DFT results

| formula | space group | case | experiment | functional | theoretical band gap [eV] |
|---|---|---|---|---|---|
| Mn₂FeGe (manganese iron germanide) | F-43m, No. 216 | (110) surface, 8.0 Å film | - | HISS | 0.00 |
| Ti₃FeRh₂ intermetallic | P4/mmm, No. 123 | (101) surface, 11.2 Å film | - | HSE06 | 0.00 |
| Sc3Pt2Sn3 | P-62m | (10-10) surface, 6.4 Å film | - | WC | 0.00 |
| ZrTi4Ir | C2/m | (010) surface, 9.0 Å film | - | HSE06 | 0.00 |
| Ca2SiS4 | Fddd | (001) surface, 11.2 Å film | - | HSE03 | 3.57 |
| Rh4Cu | R-3m | (10-11) surface, 6.9 Å film | - | r2SCAN | 0.00 |
| PtNiZn₃ intermetallic | C2/c, No. 15 | (010) surface, 13.6 Å film | - | WC | 0.00 |
| Nb₄Cu₈Al₃Ga intermetallic | I4/mmm, No. 139 | - | - | PBEsol | 0.00 |
| YNiZn₃ intermetallic | P2₁/m, No. 11 | (001) surface, 13.0 Å film | - | HSE06 | 0.00 |
| half-Heusler ZrPdGe | - | (110) surface, 4.3 Å film | - | HISS | 0.89 |
| BeGeN₂ | Pna2₁, No. 33 | (100) surface, 7.7 Å film | bulk BeGeN2 (Pmc21): band gap 4.9 eV (powder, diffuse reflectance) | HISS | 3.23 |
| RbCaSb | - | (100) film, about 11 Å thick, with Ba for the outermost Ca | - | HSE06 | 1.13 |
| D03 Mg₃Pr | - | - | - | r2SCAN | 0.00 |
| Hf3Si | Pm-3m | - | - | HSE06 | 0.00 |
| CdHg3Se2Te2 | R3m | (11-20) surface, 11.2 Å film | - | HSE12 | 1.39 |
| Ba₄Ag₂O (barium silver oxide) | P2₁/m, No. 11 | (010) surface, 11.7 Å film | - | r2SCAN+rVV10 | 0.00 |
| Nb₄WAl intermetallic | C2/m, No. 12 | - | - | HSE06 | 0.00 |
| GaIn₂N₃ (gallium indium nitride) | Cc, No. 9 | - | - | HSE06 | 1.11 |
| MgCd₄S₅ (magnesium cadmium sulfide) | I-4m2, No. 119 | - | - | N12-SX | 2.57 |
| Be₂ZnSe₃ (beryllium zinc selenide) | Cc, No. 9 | (010) surface, 16.9 Å film | - | PBEsol | 2.30 |
| ScPd2Ga | P63/mmc | (11-20) surface, 10.6 Å film | - | HSE06 | 0.00 |
| Lu₈O₈H₅F₃ | R3m, No. 160 | - | - | DD-RSH-CAM+SOC | 6.37 |
| Mo₂SSe₃ | Pmc2₁, No. 26 | ultrathin sheet, 2 layers | - | TASK | 1.36 |
| Bi₂InSbSTe₅ | Pm, No. 6 | - | - | r2SCAN+D3(BJ) | 0.42 |